Task: estimate the r²SCAN result for NaSrHgBi (F-43m).
Answer: mean electron effective mass 0.20 m_e

Q: What does HSE06 give for Nb6Mg3Ag (Amm2)?
A: The computed band gap is 0.00 eV.

Task: estimate the PBEsol result for MoFeIr2 (P4/mmm).
Answer: elastic constant C13 239.2 GPa, elastic constant C33 554.3 GPa, elastic constant C44 250.4 GPa, Poisson's ratio (Hill average) 0.245, longitudinal speed of sound in a polycrystal 6.136 km/s and transverse speed of sound in a polycrystal 3.567 km/s

Q: What does PET-OMat-S (machine-learned potential) give for Sc4CoAg2Ga (R-3m) (remark: without LO-TO splitting)?
A: The highest zone-center phonon frequency is 228 cm-1.

Task: estimate the PBEsol result for Cd2PbSiP4 (I-42m).
Answer: volume 23.6 Å³/atom

Task: estimate the PBEsol result for LaZnAlGaGe (P4mm).
Answer: density of states within about 0.4 eV of the Fermi level 0.445 states/eV per atom

Task: estimate the PET-OMat-S (machine-learned potential) result for L12 Ni3Ge (Pm-3m).
Answer: formation energy -0.28 eV/atom
Experiment gives it a formation enthalpy of -117 kJ/mol, or -0.303 eV/atom.

Task: estimate the PBEsol result for ZrVMo2N4 (P3m1).
Answer: formation energy -0.97 eV/atom

Q: What does SevenNet-0 (machine-learned potential) give for ScFeNiGe2 (I-4m2)?
A: The lowest optical phonon at the zone centre (negative if imaginary) is 79.11 cm⁻¹.

Q: What does r²SCAN give for Cs3MoO3H3 (R3)?
A: The mean electron effective mass is 1.17 m_e.

Q: What does PBEsol give for PbBiPO6 (P312) (on the lattice of BaBiPO6)?
A: The shear modulus (Hill average) is 30.59 GPa, the Young's modulus (Hill average) is 81.38 GPa, the elastic constant C11 is 181.5 GPa, the elastic constant C12 is 110.7 GPa and the elastic constant C13 is 29.66 GPa.

Task: estimate the PBEsol result for NiO (R-3m) (-0.75% uniaxial strain along [1-100]).
Answer: volume 8.7 Å³/atom
When unstrained NiO (Fm-3m) is measured, the volume is 9.08 Å³/atom (diffraction).

Q: What does PBEsol give for KAu2P (I-42d) ((001) biaxial strain, ε = -1.5%)?
A: The volume is 29.3 Å³/atom.

Task: estimate the r²SCAN result for ThCr2Si2-type NpCo2Si2 (remark: not the ground state).
Answer: density of states within about 0.2 eV of the Fermi level 0.753 states/eV per atom, spin polarisation near the Fermi level 41.48 % and largest spin moment on one atom 3.321 μB

Task: estimate the DD-RSH-CAM result for CsKSF6 (P312) (at the lattice parameters of CsKSeF6).
Answer: computed smallest direct gap 8.452 eV and median energy of the optical transitions 14.90 eV

Q: What does LDA give for SrLiSeF (P4/nmm)?
A: The computed smallest direct gap is 3.290 eV.

Task: estimate the HSE06+D3 result for C2H8BrNOGe (P-1) (under 4.5 GPa pressure).
Answer: volume 9.1 Å³/atom

Task: estimate the PBEsol result for Cs2CrClBr5 (I4mm) ((001) biaxial strain, ε = -2.4%).
Answer: density of states within about 0.2 eV of the Fermi level 0.895 states/eV per atom, spin polarisation near the Fermi level 80.04 %, largest spin moment on one atom 2.188 μB, energy relative to the unstrained cell 1.135 meV/atom and mean in-plane stress, positive in tension -0.403 GPa

Q: What does HISS give for C23H25NO4 (P-1)?
A: The computed band gap is 2.78 eV.

Task: estimate the LAK result for Mg6Pd2AlGa (Pmm2) (-1% uniaxial deformation along [010]).
Answer: density of states within about 0.2 eV of the Fermi level 0.338 states/eV per atom

Task: estimate the PET-MAD-S 1.6 (machine-learned potential) result for ZnHgAs2P2 (C2) (C2 order with 50% unlike pairs).
Answer: energy relative to the C2 order with 67% unlike pairs 7.902 meV/atom

Task: estimate the r²SCAN result for delafossite CuAlO2 (R-3m) (+1% uniaxial deformation along [0001]) (remark: doubtful: two programs disagree under PBEsol).
Answer: hole mass (harmonic mean over directions) 2.179 m_e
Experimentally, unstrained CuAlO2 (delafossite 3R, R-3m) has a hole mass of 0.6 m_e (single crystal, in the basal plane, 300 K, ARPES).

Q: What does r²SCAN give for Tl5HF4 (C2/m)?
A: The formation energy is -1.39 eV/atom.

Task: estimate the HSE06 result for rock-salt SrO (Fm-3m) ((110) biaxial strain, ε = +2%).
Answer: mean electron effective mass 0.51 m_e
In experiments on unstrained SrO (Fm-3m), the electron mass is 0.77 m_e (polaron, Hall mobility).